Computed values

Calculations on TiSn3S6Te2 [P3m1] with r2SCAN+D3(BJ)+SOC yield a volume of 24.2 Å^3/atom.

Calculations on Sc8Zr2ZnHg [I4/mmm] (uniaxial strain ε = +2% along [110]) with DFT (r2SCAN) yield a volume of 23.3 Å^3/atom.

With DFT (r2SCAN), we obtain for Cu2SiTe3 [Cmc21] (remark: doubtful) a mean clamped-ion dielectric constant of 12.56 and a long-wavelength refractive index n_∞ averaged over polarisation directions of 3.545.

Calculations on BeMg2Zn2Te5 [R3m] (uniaxial strain ε = -1.2% along [1-100]) with DFT (r2SCAN) yield a strain-induced change in total energy of 0.735 meV/atom and a stress along the uniaxial loading direction (positive for tension) of -0.669 GPa.

With PET-OMat-S (machine-learned potential), we obtain for LaAuS2 [Pnnm] a G_H of 16.41 GPa, a VRH Young's modulus of 44.13 GPa, a Poisson's ratio from the Hill-averaged bulk and shear moduli of 0.344, an isotropic aggregate V_P of 3.291 km/s, a polycrystalline shear wave velocity of 1.603 km/s and a θ_D from elastic constants of 181.0 K.

Calculations on SnGeSi4 [P3m1] with PET-MAD-S 1.6 (machine-learned potential) yield a volume of 22.8 Å^3/atom.

With r2SCAN+SOC, we obtain for BaCaIrAgN [Imma] (+1% biaxial strain in the (001) plane, other dimensions held) a calculated band-gap energy of 0.00 eV.

With hybrid DFT (HSE06), we obtain for V3Sb [Pm-3n] (on the lattice of V3Ge) a lowest zone-centre optic mode frequency (negative when imaginary) of 129.8 cm⁻¹.

With DFT (PBEsol), we obtain for Mg5OSe4 [I-4m2] an ε(0) of 8.5.

Calculations on monoclinic Ga2S3 (uniaxial [010] strain of -1.5%, laterally clamped) with DFT (PBEsol) yield a lowest zone-centre optic mode frequency (negative when imaginary) of 67.05 cm⁻¹.

Calculations on NaRb2TlBr6 [R-3] with DFT (LDA) yield a calculated E_g (direct) of 1.153 eV.

With DFT (r2SCAN), we obtain for LaAgCu4 [F-43m] a ρ of 8.710 g/cm³, a ⟨d_NN⟩ of 2.680 Å, an a of 7.256 Å and an average Ag-site bond length (16 nearest neighbors) of 3.038 Å.

With WC, we obtain for Y2O [P63mc] (remark: doubtful: it includes the strain energy of another functional's geometry) an E_form of -1.97 eV/atom.

With HSE03+SOC, we obtain for Ta2W2Ru [C2/m] a volume of 16.1 Å^3/atom.

Calculations on ZrSb2 [P4/nmm] with DFT (PBEsol) yield a basal-plane ρ_e-ph at room temperature of 26.54 uOhm cm, a c-axis electron-phonon resistivity at room temperature of 129.0 uOhm cm, an electron-phonon coupling strength λ of 0.546 and an electron mean free path at room temperature of 5.968 nm.

With rMS-RPBEl, we obtain for NbMoPd [P4/nmm] an E_form of -0.22 eV/atom.

Calculations on high-pressure delta-V2O5 ([001], [010] shear strain component = +3%) with evGW0@PBEsol yield a calculated E_g (direct) of 3.342 eV. Measurements on unstrained V2O5 (Pmmn) find a smallest direct gap of 2.3 eV (powder, diffuse reflectance).

Calculations on InGaSTe [P-3m1] (-1% isotropic strain within the (0001) plane) with r2SCAN+D3(BJ) (remark: doubtful: the gap is so narrow that the bands may be crossed or inverted) yield a calculated E_g (direct) of 0.126 eV.

Calculations on Sr2BeN2 [I4/mmm] with DFT (PBEsol) yield a lowest zone-centre optic mode frequency (negative when imaginary) of 108.5 cm⁻¹.

With DFT (LDA), we obtain for Ca2HgF6 [Immm] a volume of 13.0 Å^3/atom.

With RPA@r2SCAN, we obtain for C40 VSi2 [P6422] an E_form of -0.40 eV/atom. When it is measured, the formation enthalpy is -30 kcal/mol, or -0.434 eV/atom (298 K).

Calculations on ScLa2Ga3 [P4/mmm] with DFT (r2SCAN) yield an E_form of -0.63 eV/atom.

With DFT (PBEsol), we obtain for Co2CuSi2 [P4/mbm] an E_form of -0.48 eV/atom.

Calculations on Cd3ZnSe2Te2 [P3m1] with vdW-DF2 yield a volume of 34.1 Å^3/atom.

With DFT (r2SCAN), we obtain for TiNbCAs [P-6m2] a room-temperature resistivity of 44.6 uOhm cm.

Calculations on MgHg2ZnTe2S2 [Fmm2] with PET-OMat-S (machine-learned potential) yield a volume of 28.9 Å^3/atom.

With DFT (PBEsol), we obtain for Sn5S2Te3 [Cm] (+2% biaxial strain in the (001) plane) an a of 7.598 Å, a b lattice parameter of 4.387 Å, a unit cell dimension c of 17.23 Å, a ρ of 6.083 g/cm³, a ⟨d_NN⟩ of 2.891 Å and a d_min(S–first shell) of 2.758 Å.

Calculations on Ag2NaInBr4 [P2/m] with TPSSh yield a calculated band-gap energy of 2.18 eV.

Calculations on MgCd4Te2S3 [Cm] with DFT (r2SCAN) yield an average electron effective mass of 0.15 m_e.

With DFT (PBEsol), we obtain for WV3N4 [Pmm2] a D(E) averaged from about 0.2 eV below to about 0.2 eV above E_F of 0.326 states/eV per atom, a G_H of 280.1 GPa, a VRH Young's modulus of 671.3 GPa, a Poisson's ratio from the Hill-averaged bulk and shear moduli of 0.199, an isotropic aggregate V_P of 8.964 km/s and a polycrystalline shear wave velocity of 5.497 km/s.

With MACE-MPA-0 (machine-learned potential), we obtain for Ta5Mo [Cmmm] a volume of 17.7 Å^3/atom.

Calculations on ZrGe2S2Se4 [C2] (keeping the ZrHf2S2Se4 lattice) with DFT (PBEsol) yield a D(E) averaged from about 0.2 eV below to about 0.2 eV above E_F of 0.320 states/eV per atom.